Simulation summary

Crystal, Space group, Case, expt., Functional, Remark, Result
dinickel boride, "I4/mcm, No. 140", under biaxial strain of -1% in the (100) plane, -, PBE, doubtful, "average in-plane normal stress (+ tensile, − compressive) -3.689 GPa"
intermetallic Au₂Bi, "P6₃/mmc, No. 194", at 1 GPa, "Au2Bi (maldonite, Fd-3m) at ambient pressure: density 15.46 g/cm³", PBEsol, -, lattice parameter a 5.047 Å; cell length c 5.745 Å; calculated density 15.80 g/cm3; nearest-neighbor distance averaged over all atoms 2.873 Å; shortest center-to-vertex distance in the Au coordination polyhedron 2.873 Å; maximum first-shell Au–neighbour separation r_max 3.249 Å
PbCa2F6, P-3m1, -, -, PBEsol, -, lowest optical phonon frequency at Γ (imaginary shown as negative) 69.97 cm-1
CoIrGeSi, Pmn21, -, -, PBEsol, -, E_f -0.5 eV/atom
In₆PAs₅, "P3m1, No. 156", under biaxial strain of +1.2% in the (0001) plane, -, r2SCAN, without LO-TO splitting, top zone-centre optical mode 312 cm-1
Ta₂Nb₃VN₆ (tantalum niobium vanadium nitride), "P3m1, No. 156", "P3m1 chemical order, 0% hetero-pairs", -, PBEsol, -, E_f -1.3 eV/atom
YScAl2N4, Pmm2, -, -, PBEsol, -, maximum first-shell N–neighbour separation r_max 2.335 Å
Sc₈P₃I₃, "C2/m, No. 12", under uniaxial strain of -0.5% in the [001] direction, -, PBE, -, mean atomic volume 24 Å³ per atom
Sn₂Ge₂Se₅S₃, -, "atomically thin sheet, isotropic in-plane strain of -2.4%", -, PBE, doubtful: the gap is so narrow that the bands may be inverted, average electron effective mass 0.38 mₑ
InGaAl₂O₆ (indium gallium aluminum oxide), "Cm, No. 8", under uniaxial strain of +0.5% in the [001] direction, -, HSE06@PBE, -, calculated bandgap energy 4.5 eV
In₃AlGa₂P₆ (indium aluminum gallium phosphide), "P31m, No. 157", under biaxial strain of +2% in the (0001) plane, -, PBEsol, without LO-TO splitting, top zone-centre optical mode 401 cm-1
thallium chloride, "Fm-3m, No. 225", -, TlCl (Pm-3m): volume 29.68 Å³/atom (diffraction), PET-MAD-S 1.6 (machine-learned potential), -, mean atomic volume 33 Å³ per atom
Ga2AlP3, P3m1, -, -, PET-OMAD-S (machine-learned potential), -, mean atomic volume 20 Å³ per atom
intermetallic Ta₃Al, "Pm-3n, No. 223", -, -, WC, -, density of states within about 0.2 eV of the Fermi energy 1.425 states/eV per atom
Ge2InGaTe5, P3m1, +1.5% biaxial strain in the (0001) plane, -, rev-vdW-DF2, -, "E(ε) − E(0) 2.566 meV/atom; average in-plane normal stress (+ tensile, − compressive) 0.980 GPa"
face-centered cubic platinum, -, -, -, SCAN, -, density of states within about 0.2 eV of the Fermi energy 1.620 states/eV per atom; Fermi velocity averaged over the Fermi surface 4.676 10⁵ m/s
Sn₂GePb₅, "P3m1, No. 156", -, -, SevenNet-l3i5 (machine-learned potential), doubtful: it relaxed to a cell whose proportions differ from the given one's by over 8%, mean atomic volume 40 Å³ per atom
CdZnS2, Pm, +1.5% biaxial strain in the (001) plane, -, PBEsol, -, "hole effective mass (harmonic mean over directions) 0.345 mₑ; E(ε) − E(0) 3.261 meV/atom; average in-plane normal stress (+ tensile, − compressive) 1.743 GPa"
AlSbP₂Cl₂, "P2/m, No. 10", -, -, SevenNet-l3i5 (machine-learned potential), doubtful: it relaxed to a cell whose proportions differ from the given one's by over 8%; without LO-TO splitting, top zone-centre optical mode 461 cm-1
Mn₃CuF₈ (manganese copper fluoride), "P-42m, No. 111", -, -, PET-OMat-S (machine-learned potential), -, lowest optical phonon frequency at Γ (imaginary shown as negative) -99.59 cm-1
Li₂ZnCdP₂ (lithium zinc cadmium phosphide), "P-4m2, No. 115", under uniaxial strain of -2% in the [100] direction, -, PBE, -, lowest optical phonon frequency at Γ (imaginary shown as negative) 85.47 cm-1
intermetallic IrPt₂CuAl₂, "P-4m2, No. 115", -, -, MACE-MPA-0 (machine-learned potential), -, mean atomic volume 17 Å³ per atom
Hf₂N₂O, "C2/c, No. 15", under biaxial strain of -2% in the (001) plane, -, PBEsol, -, average electron effective mass 0.67 mₑ
NbZr2MoB8, Pmmm, -, -, AM05, -, calculated bandgap energy 0.0 eV